We ran SevenNet-0 (machine-learned potential) on calcium fluoride [Fm-3m] and found that its Hill-averaged shear modulus G_H is 34.74 GPa, its Young's modulus E in the Hill approximation is 90.09 GPa, its elastic modulus C11 is 141.9 GPa, its elastic modulus C12 is 39.86 GPa, its elastic modulus C44 is 26.73 GPa and its Hill-averaged Poisson ratio is 0.297. When it is measured, the shear modulus is 42 GPa (polycrystal), the Young's modulus is 98.6 GPa, the C11 is 164 GPa, the C12 is 44.5 GPa (at room temperature, on a single crystal), the C44 is 33.8 GPa (298 K, ultrasonic pulse superposition) and the Poisson's ratio is 0.29 (fluorite, isotropic polycrystal average).
When ordered Cd0.2Hg0.4Zn0.4Te [Imm2] is calculated with Stillinger-Weber (force field), the Hill-averaged shear modulus G_H is 17.60 GPa, the Young's modulus E in the Hill approximation is 46.89 GPa, the Hill-averaged Poisson ratio is 0.332, the longitudinal wave velocity of the polycrystalline aggregate is 3.218 km/s, the S-wave velocity of the polycrystalline material is 1.614 km/s and the Debye temperature from elastic wave velocities is 170.6 K.
When lead cadmium selenide (PbCdSe2) [R-3m] is calculated with LDA, the Hill-averaged shear modulus G_H is 28.41 GPa, the Young's modulus E in the Hill approximation is 74.71 GPa, the elastic modulus C11 is 104.5 GPa, the elastic modulus C12 is 47.85 GPa, the elastic modulus C13 is 51.94 GPa and the elastic modulus C33 is 93.23 GPa.
We ran PET-OMat-S (machine-learned potential) on hafnium tungsten vanadium oxide (HfWV2O8) [Cmm2] and found that its Hill-averaged shear modulus G_H is 86.72 GPa and its Young's modulus E in the Hill approximation is 227.2 GPa.